First-principles data

## tetragonal IrPt [I41/amd]
PET-OMat-S (machine-learned potential) results
ΔHf: 0.06 eV atom⁻¹

## trigonal Ga2Sb4N3P3 [P3m1]
GAM results
ΔHf: 0.38 eV atom⁻¹

## SiGe3C [Imm2]
GGA-PBEsol results
ΔHf: 0.36 eV atom⁻¹

## orthorhombic Ir5Al6 [Immm]
AM05 results
remark: doubtful: it includes the strain energy of another functional's geometry
ΔHf: -0.87 eV atom⁻¹

## ZrTi3B2 [P1], P1 order with 41% unlike pairs
GGA-PBEsol results
ΔHf: -0.51 eV atom⁻¹

## BiTe [P4/mmm]
PET-OMAD-S (machine-learned potential) results
ΔHf: -0.08 eV atom⁻¹
observed: BiTe (P-3m1): formation enthalpy -34 kJ/mol (298 K, EMF of concentration cells)

## rutile-type PdF2 [P42/mnm], started as rutile
RPA@r2SCAN results
ΔHf: -1.05 eV atom⁻¹
observed: formation enthalpy -495 kJ/mol (at 298 K, by solution calorimetry)

## orthorhombic Ge4SOTe2 [Fmm2]
revTPSS results
remark: doubtful: it includes the strain energy of another functional's geometry
ΔHf: -0.24 eV atom⁻¹

## Cs3AlF6 [I4/m]
PET-MAD-S 1.6 (machine-learned potential) results
ΔHf: -3.43 eV atom⁻¹

## tetragonal PbAl2SnO6 [P4/mmm]
GGA-PBEsol results
ΔHf: -1.98 eV atom⁻¹

## SrAg2SnS4 [I222]
TPSS results
remark: doubtful: it includes the strain energy of another functional's geometry
ΔHf: -0.74 eV atom⁻¹

## cubic YAgCuPb [F-43m]
HSE results
remark: doubtful: it includes the strain energy of another functional's geometry
ΔHf: -0.27 eV atom⁻¹

## trigonal SrCd3Au4 [P3m1]
DFT-LDA results
remark: doubtful: it includes the strain energy of another functional's geometry
ΔHf: -0.25 eV atom⁻¹

## VPt2S6 [P-3m1]
rev-vdW-DF2 results
ΔHf: -0.62 eV atom⁻¹

## Ti3Al4 [I4/mmm]
GGA-PBEsol results
ΔHf: -0.21 eV atom⁻¹

## tetragonal MoPd5Si4 [P4/mmm]
rev-vdW-DF2 results
remark: doubtful: it includes the strain energy of another functional's geometry
ΔHf: -0.19 eV atom⁻¹

## tetragonal Sc2FeTl4Sn2 [I4/mmm]
r²SCAN results
remark: doubtful
ΔHf: -0.01 eV atom⁻¹

## monoclinic Mg2Pt4AlGa3 [C2]
GGA-PBEsol results
ΔHf: -0.72 eV atom⁻¹

## CdPtAu6 [I4/mmm]
r2SCAN+rVV10 results
remark: doubtful: it includes the strain energy of another functional's geometry
ΔHf: -0.09 eV atom⁻¹

## monoclinic Ga4Al2AsSb5 [C2]
HSE results
ΔHf: -0.29 eV atom⁻¹

## rhombohedral In4PSb3 [R3m]
rMS-RPBEl results
remark: doubtful: it includes the strain energy of another functional's geometry
ΔHf: -0.10 eV atom⁻¹

## monoclinic Ni2Se3S [C2/m], ordered, space group C2/m, 42% unlike pairs
DFT-LDA results
remark: doubtful: it includes the strain energy of another functional's geometry
ΔHf: -0.34 eV atom⁻¹

## monoclinic Co2Ag2Ru3 [Cm]
GGA-PBEsol results
ΔHf: 0.41 eV atom⁻¹

## orthorhombic VMo3B4 [Cmc21], ordered, space group Cmc21, 40% unlike pairs
GGA-PBEsol results
ΔHf: -0.63 eV atom⁻¹

## cubic Ag3SO4F [P-43m]
SevenNet-0 (machine-learned potential) results
ΔHf: -0.91 eV atom⁻¹

## triclinic Hg3STe2 [P1]
PET-OMat-S (machine-learned potential) results
ΔHf: -0.11 eV atom⁻¹

## BeHgZn2Te4 [R3m]
GGA-PBEsol results
ΔHf: -0.28 eV atom⁻¹

## monoclinic CsAsH [C2/m]
PET-MAD-S 1.6 (machine-learned potential) results
ΔHf: -0.39 eV atom⁻¹

## monoclinic Ru4Ag2CuNi5 [Cm], ordered, space group Cm, 33% unlike pairs
r²SCAN results
ΔHf: 0.38 eV atom⁻¹

## eta-Cu2In [P63/mmc]
MS-PBEl results
ΔHf: 0.06 eV atom⁻¹
observed: formation enthalpy -24 kJ/mol, or -0.0829 eV/atom (η)

## trigonal diantimony triselenide [P-3m1]
PBEsol+D3(BJ) results
ΔHf: -0.26 eV atom⁻¹
observed: Sb2Se3 (phase not stated): formation enthalpy -133 kJ/mol, or -0.2757 eV/atom (298.15 K, derived from enthalpy of mixing at 935 K, liquid mixing calorimetry)

## monoclinic Ni2AuAl5 [P2]
GGA-PBEsol results
ΔHf: -0.32 eV atom⁻¹